Calculations on Ba₃VO₆ (space group Cmc2₁, #36) with DFT-HSE06 yield a computed bandgap of 1.13 eV.
Calculations on CaCdZn₂Se₄ (space group I-42m, #121) with TASK yield a computed bandgap of 2.91 eV.
Calculations on Ca₃SnSe₄ (space group R-3m, #166) with DFT-r2SCAN yield a computed bandgap of 1.85 eV.
With DD-RSH-CAM with spin-orbit coupling, we obtain for LiNbO3-type zinc metatitanate a computed bandgap of 5.67 eV. In experiments on ZnTiO3 (R-3), the band gap is 3.06 eV.
Calculations on Ba₈AuBi₅ (space group I-4, #82) with r2SCAN+rVV10 yield a computed bandgap of 0.80 eV.
With DFT-r2SCAN, we obtain for Tl₂Cu₂HfS₄ (space group C2/m, #12) a computed bandgap of 0.59 eV.
With DFT-HSE06, we obtain for K₄ZnF₆ (space group R-3c, #167) a computed bandgap of 7.30 eV.
Calculations on Rb₂Cd(CO₃)₂ (space group R-3m, #166) with an optimally tuned hybrid with spin-orbit coupling yield a computed bandgap of 7.01 eV.
Calculations on Cd4ZnTe5 (space group R3m) with DD-RSH-CAM with spin-orbit coupling yield a computed bandgap of 1.69 eV. Experiment gives Cd4ZnTe5 (alloy, F-43m) a band gap of 1.57 eV (300 K, optical transmission cut-on).
Calculations on NdFe₄Co (space group P-6m2, #187) with DFT-r2SCAN (remark: 4f levels left out) yield a computed bandgap of 0.00 eV.
With DD-RSH-CAM with spin-orbit coupling, we obtain for HgGa₄As₄S (space group R3m, #160) a computed bandgap of 1.11 eV.
With DFT-HSE06, we obtain for Lu₂Mo₄O₁₅ (space group P2₁/c, #14) a computed bandgap of 4.93 eV.
With optB86b-vdW, we obtain for K₂CuCl₅ (space group I4mm, #107) a computed bandgap of 0.40 eV.
With HSEsol, we obtain for MgGa2SnAs4 (space group I-42m) a computed bandgap of 1.14 eV.
With DFT-HSE06, we obtain for ZrGeO4 (space group I41/a) a computed bandgap of 5.79 eV.
Calculations on Ag₂CdSiS₄ (space group Pc, #7) with DFT-HSE06 yield a computed bandgap of 2.61 eV. As measured, Ag2CdSiS4 (Pmn21) has a band gap of 2.56 eV (powder, diffuse reflectance).
With r2SCAN+rVV10, we obtain for Bi3AsTe6 (space group R3m) a computed bandgap of 0.45 eV.
With DFT-HSE06, we obtain for NaInS₂ (space group R-3m, #166) a computed bandgap of 2.80 eV. As measured, it has a band gap of 2.3 eV.
With DD-r2SCANH with spin-orbit coupling, we obtain for ScGa(BO₃)₂ (space group R-3, #148) a computed bandgap of 8.04 eV.
Calculations on Zr₃SnO₈ (space group P1, #1) with DD-r2SCANH with spin-orbit coupling yield a computed bandgap of 5.95 eV.
With DFT-r2SCAN, we obtain for Sc₁₀Tl₄O₃ (space group I4/mmm, #139) a computed bandgap of 0.00 eV.
With DFT-r2SCAN, we obtain for K₂ThMo₃O₁₂ (space group C2/c, #15) a computed bandgap of 3.99 eV.
With DD-r2SCANH with spin-orbit coupling, we obtain for ordered CaHg₀.₅Cd₀.₅Se₂ (space group I-42m, #121) a computed bandgap of 2.47 eV.
Calculations on Cu₂SnTeSe₂ (space group Cmc2₁, #36) with DFT-HSE06 yield a computed bandgap of 0.49 eV.
Calculations on Tb₂PtAl₄Ge₂ (space group I4/mmm, #139) with DFT-r2SCAN (remark: 4f levels left out) yield a computed bandgap of 0.00 eV.
Calculations on LuAuS₂ (space group P6₃/mmc, #194) with DFT-HSE06 yield a computed bandgap of 2.59 eV.
Calculations on CdI2-type germanium diiodide (space group P-3m1, #164) with HSE06+D3 yield a computed bandgap of 2.49 eV. When it is measured, the band gap is 2.59 eV (optical measurement).
Calculations on TbMg (space group Fd-3m, #227) with DFT-r2SCAN (remark: 4f levels left out) yield a computed bandgap of 0.00 eV.
Calculations on GaSbTe (space group Pnma, #62) with G0W0 with spin-orbit coupling yield a computed bandgap of 1.12 eV.
Calculations on CuBC4N4 (space group P-43m) with DFT-HSE06 yield a computed bandgap of 4.82 eV.
Calculations on ThPd (space group Cmcm, #63) with DFT-r2SCAN yield a computed bandgap of 0.00 eV.
Calculations on vacancy-ordered double perovskite rubidium hexachloroplatinate with DFT-HSE06 yield a computed bandgap of 3.43 eV.